| compound | space group | method | result | experiment |
|---|---|---|---|---|
| In3PAs2 | Imm2 | HSE06 hybrid DFT | computed Eg 0.69 eV | In3PAs2 (alloy, F-43m): band gap = 0.7 eV (0 K, transmission edge and photoluminescence) |
| tetragonal RuRh3 | I4/mmm | HSE06 hybrid DFT | enthalpy of formation 0.03 eV atom⁻¹ | - |